Calculations on 211 MAX phase Zr₂AlC (+0.5% axial strain in the [0001] direction) with SevenNet-0 (machine-learned potential) yield a mean atomic volume of 18 A^3/atom.
With PET-OMat-S (machine-learned potential), we obtain for NaBaCeAsO₆ (F-43m) (-1.5% (001) biaxial strain) a mean atomic volume of 14 A^3/atom.
Calculations on HgZn₃S₂Te₂ (P3m1) with PET-OMat-S (machine-learned potential) yield a mean atomic volume of 27 A^3/atom.
Calculations on SiSn (Imm2) with revPBE yield a mean atomic volume of 29 A^3/atom.
Calculations on beta-SnS with DFT-LDA yield a mean atomic volume of 23 A^3/atom. As measured, SnS (Pnma) has a volume of 24.54 Å³/atom (diffraction).
Calculations on VWO5 (I4mm) with CHGNet 0.3.0 (machine-learned potential) yield a mean atomic volume of 17 A^3/atom.
Calculations on InGaPAs (P3m1) with GFN1-xTB (tight binding) yield a mean atomic volume of 25 A^3/atom.
With GGA-PBEsol, we obtain for Ni₂Ge (P6₃/mmc) a mean atomic volume of 11 A^3/atom.